First-principles data

A neutral strontium vacancy (V_{Sr}) in ordered Ba0.75Sr0.25S (space group Pm-3m, No. 221) (32-atom supercell) was studied in HSE06 (remark: doubtful: the step to a band edge, which was taken from another method's bands, may not hold here), where its calculated E_gap (HOMO-LUMO) equals 0.168 eV.
Within PBE+D3(BJ), a chlorine substitutional on selenium (Cl_{Se}) (next to 1 Mo and 2 W) in MoSe8TaW2 (space group Pmm2, No. 25) (1 of 16 replaced) (remark: doubtful: the average over energy may be far from the value at the Fermi level itself, and can even change the other way) is found to have a N(E) within ~0.4 eV of EF of 0.314 states/eV per atom.
Within r2SCAN+rVV10, a 2D sheet of BrMoTe4 (space group P-1, No. 2) (2-layer stack) is found to have an average nearest-neighbor distance of 2.755 angstrom, a vertical height h between the lowest and highest atoms of 11.20 angstrom and an average layer-to-layer distance of 6.671 angstrom.
A gallium substitutional on silicon (Ga_{Si}) (3-fold site) in CGeSi2 (space group P3m1, No. 156) (1 of 18 replaced) was studied in PBE, where its substitutional energy equals -1.19 eV.
Within PBE, a sheet of Pt3S3TeSe2 (remark: doubtful) is found to have a valence band maximum below the vacuum level of 5.26 eV.
The (010) surface plane of gallium tantalate (GaTaO4) (space group Pmc21, No. 26) (5.0 Å slab) was studied in PBE, where its valence band maximum below the vacuum level equals 7.88 eV.
ordered La2Hf1.5Ti0.5O7 (space group R-3m, No. 166) was studied in PW91, where its V/N equals 14.1 Å³/atom.
AsCoCuGa (space group Pmn21, No. 31) was studied in PBE, where its a equals 3.360 angstrom, its length of lattice vector b equals 5.759 angstrom and its c-axis lattice parameter equals 5.892 angstrom.
Within PBE, the (11-20) surface plane of tellurium trioxide (TeO3) (space group R-3c, No. 167) (12.6 Å slab) is found to have a valence band maximum below the vacuum level of 8.59 eV.
Within PBE, C54-titanium disilicide is found to have a formation energy of -0.56 eV atom⁻¹. When it is measured, the formation enthalpy is -42.9 kcal/mol (298 K).
Within PBE, ordered Ge0.5Si0.5O2(010) surface (space group Cmmm, No. 65) (6.1 Å slab) is found to have an E_vac − E_CBM of 5.38 eV.
Within PBE, In3Sn2 (space group C2/m) is found to have a lowest zone-center optical phonon frequency (negative if imaginary) of 27.03 1/cm.
I4Tl2Zn (space group P21, No. 4) was studied in PBE0, where its calculated VBM–CBM gap equals 4.50 eV.
Ga4Al2As5P (space group P1) was studied in MACE-MPA-0 (machine-learned potential), where its V/N equals 23.2 Å³/atom.
Within PBE+D3(BJ), a 2D sheet of STaTe (space group R3m, No. 160) (5-layer stack) (remark: doubtful) is found to have a vacuum work function of 4.15 eV.
hafnium oxide (HfO2) (space group Pca21, No. 29) was studied in r2SCAN+D3(BJ)-ATM, where its V/N equals 11.1 Å³/atom. In the lab, HfO2 (P21/c) shows a volume of 11.53 Å³/atom (diffraction).
ordered Ga0.4In0.6As(11-20) surface (space group R3m, No. 160) (8.4 Å slab) was studied in PBEsol, where its valence band maximum below the vacuum level equals 4.95 eV.
ordered In0.2Ga0.4Al0.4P(11-20) surface (space group R3m, No. 160) (3.9 Å slab) was studied in PBEsol, where its valence band maximum below the vacuum level equals 5.74 eV.
Co5Ru(001) surface (space group P2/m, No. 10) (18.6 Å slab) was studied in r2SCAN, where its calculated VBM–CBM gap equals 0.00 eV.
Within PBE, a phosphorus substitutional on nitrogen (P_{N}) in a sheet of BBr2NY2 (1 of 4 replaced) is found to have a N(E) within ~0.4 eV of EF of 0.220 states/eV per atom.
BrO3Rb(11-20) surface (space group R3m, No. 160) (6.1 Å slab) was studied in r2SCAN+D3(BJ)-ATM, where its calculated minimum direct band gap equals 4.937 eV.
Within PBEsol, the (11-20) surface of FePd (space group R-3m) (8.0 Å film) is found to have a N(E) within ~0.2 eV of EF of 0.844 states/eV per atom, a spin polarisation near the Fermi level of -67.03 % and a maximum local spin moment of 3.040 μB.
tetragonal PbTiO3 (space group P4mm) was studied in HSE06, where its calculated largest gap near EF equals 3.210 eV and its calculated E_gap (HOMO-LUMO) equals 3.210 eV.
Within PBE, the (010) surface of TaNbO5 (space group P21/m) (9.6 Å film) is found to have a valence band maximum below the vacuum level of 6.13 eV.
Within PBEsol, a zinc substitutional on aluminum (Zn_{Al}) (site 1 of 5) in ordered W0.5Mo0.5Al5 (space group P312, No. 149) (doped with 10% zinc) (remark: doubtful) is found to have a N(E) within ~0.4 eV of EF of 0.318 states/eV per atom.
AgCaGeY (space group C2/m, No. 12) was studied in PBE, where its a equals 11.04 angstrom, its length of lattice vector b equals 4.189 angstrom, its c-axis lattice parameter equals 8.715 angstrom, its crystal density equals 5.103 g/cc, its average nearest-neighbor distance equals 2.899 angstrom and its angle β between the conventional lattice vectors a and c equals 92.35 deg.
The (10-10) surface plane of iron monosilicide (FeSi) (space group P63/mmc, No. 194) (7.2 Å slab) was studied in PBEsol, where its N(E) within ~0.2 eV of EF equals 0.937 states/eV per atom, its spin polarisation near the Fermi level equals -18.95 % and its maximum local spin moment equals 0.989 μB.
Within LDA, a scandium substitutional on titanium (Sc_{Ti}) in Si4TaTi (space group C2, No. 5) (1 of 5 replaced) (remark: doubtful: it includes the strain energy of another functional's geometry) is found to have a substitutional energy of -0.08 eV.
FeB-type titanium monosilicide(100) surface (9.8 Å slab) was studied in PBEsol (remark: doubtful: it includes the strain energy of another functional's geometry), where its specific surface energy equals 2.55 J/m2.
Al5Ni2PtRu2 (space group P4/mmm, No. 123) was studied in PET-OMat-S (machine-learned potential) (remark: without LO-TO splitting), where its maximum zone-center phonon frequency (no LO-TO splitting) equals 371 1/cm.
Within PBE, the (010) surface of α-SnS (space group Pnma) (6.0 Å film) is found to have a valence band maximum below the vacuum level of 5.13 eV. Experiment gives SnS (Pnma) an ionisation energy of 4.71 eV (single crystal, 300 K, XPS).
The (11-20) surface of MnMoN2 (space group P63/mmc) (4.2 Å film) was studied in PBE, where its N(E) within ~0.2 eV of EF equals 0.698 states/eV per atom, its spin polarisation near the Fermi level equals -14.71 % and its maximum local spin moment equals 2.129 μB.